Simulation summary

Formula & Space group & System & Method & Remark & Result & measured \\
\hline
Ba2CaP2 & P21/c, monoclinic & - & HSE06 & - & computed minimum direct energy gap 2.19 eV; volumetric mass density 3.73 g/cm^3; energy relative to the most stable decomposition products -1 meV per atom & - \\
HgCd3Te4 & P-43m & - & r2SCAN & - & incompressibility 40 GPa & - \\
D019 Ti3In & P63/mmc, hexagonal & - & PBEsol & - & heat of formation -0.16 eV/atom & - \\
YAlTeO6 & P-31c, trigonal & - & HSE06 & - & maximum directional lattice thermal conductivity κ_lat at room temperature (BTE with HSE06 force constants) 12.70 W/(m·K) & - \\
Sb4Te3 & R-3m & - & Meep, on r2SCAN+rVV10 & - & wire-grid PER at 193 nm 10.9 dB; 193 nm transmittance as a wire-grid polarizer 23 % & - \\
Ti2TaC3 & Pnma, orthorhombic & - & r2SCAN & - & G 220 GPa; modulus of elasticity 527 GPa & - \\
Mn2Sn3O8 & C2/m, monoclinic & - & r2SCAN+U & - & total magnetic moment per atom 0.00 μB per atom & - \\
OsGa3 & P42/mnm, tetragonal & - & r2SCAN & - & volumetric mass density 9.30 g/cm^3; energy relative to the most stable decomposition products -144 meV per atom; cohesive energy E_c 4.45 eV/atom & - \\
SrZrO3 & Cmcm, orthorhombic & - & HSE06, of the electrons alone, at long wavelengths & - & refractive index anisotropy (Δn) 0.014; index of refraction (n) 2.003 & - \\
zabuyelite (Li2CO3) & - & - & HSE06 & - & computed minimum direct energy gap 7.23 eV & optical gap = 7.5 eV (roughly, between 7.1 and 7.6 eV by the onset's assumed shape, at 295 K, by reflection electron energy loss spectroscopy) \\
CaGeO3 perovskite & Pnma & - & r2SCAN & - & volumetric mass density 5.15 g/cm^3; energy relative to the most stable decomposition products 65 meV per atom; cohesive energy E_c 5.37 eV/atom & density = 5.17 g/cm³ (perovskite) \\
Ga2SiTe & I-42d, tetragonal & - & strained cells' stresses (r2SCAN+rVV10) & - & longitudinal elastic constant supplied to AMSET 107 GPa & - \\
RuIn2Sn2 & C2/m, monoclinic & - & r2SCAN+rVV10, with independent particles & - & extinction coefficient κ of the film at a wavelength of 193 nm 2.34; index of refraction of the film at 193 nm 0.96 & - \\
chalcopyrite CuAlS2 & I-42d, tetragonal & - & HSEsol & - & heat of formation -1.00 eV/atom & - \\
HfNb2Mo & Fm-3m, cubic & - & r2SCAN & - & total magnetic moment per atom 0.00 μB per atom & - \\
La2MgMnO6 & R-3 & gap: HSE06, wavelength: 193, thickness: 500 & an independent-particle absorption spectrum (r2SCAN+U, shifted to HSE06's gap) & - & computed absorption onset relative to the band gap 0.26 eV; n at 193 nm 2.58; birefringence value (Δn) at λ = 193 nm 0.146 & - \\
CaCu2O4 & I41/a, tetragonal & - & r2SCAN+U+rVV10 & - & average volume per atom 10.8 A^3/atom & - \\
Fe2Sc2Te5 & Cmc21 & - & r2SCAN & - & volumetric mass density 6.36 g/cm^3; energy relative to the most stable decomposition products 200 meV per atom; cohesive energy E_c 3.85 eV/atom; total density of states (TDOS) at E_F 0.14 per eV per atom & - \\
Ag2BeSnS4 & I-42m, tetragonal & - & TASK & - & computed difference between the minimum direct gap and the fundamental gap with the TASK functional 0.00 eV & - \\
DyCd & Pm-3m & - & r2SCAN & 4f moments left out & total magnetic moment per atom 0.00 μB per atom & - \\
Sc2Cu2Zn15 & R-3m, rhombohedral & - & r2SCAN & - & volumetric mass density 7.15 g/cm^3; energy relative to the most stable decomposition products 21 meV per atom; cohesive energy E_c 2.19 eV/atom; total density of states (TDOS) at E_F 0.36 per eV per atom & - \\
Ba3ZnGa & Amm2, orthorhombic & spin-orbit: if heavy & linear response in r2SCAN & - & electron-phonon coupling strength 0.44 & - \\
Pt7Sb & Fm-3m, cubic & - & the Boltzmann equation for a metal (r2SCAN, scaled by Ziman's formula, with PBEsol's spin-orbit correction) & - & Ziman resistivity ρ_e-ph at T = 77 K (r²SCAN plus SOC correction, if any) 15.51 micro-ohm cm & - \\
Ba2AlV2F11 & P32, trigonal & - & r2SCAN+U & - & volumetric mass density 4.57 g/cm^3; energy relative to the most stable decomposition products 44 meV per atom & - \\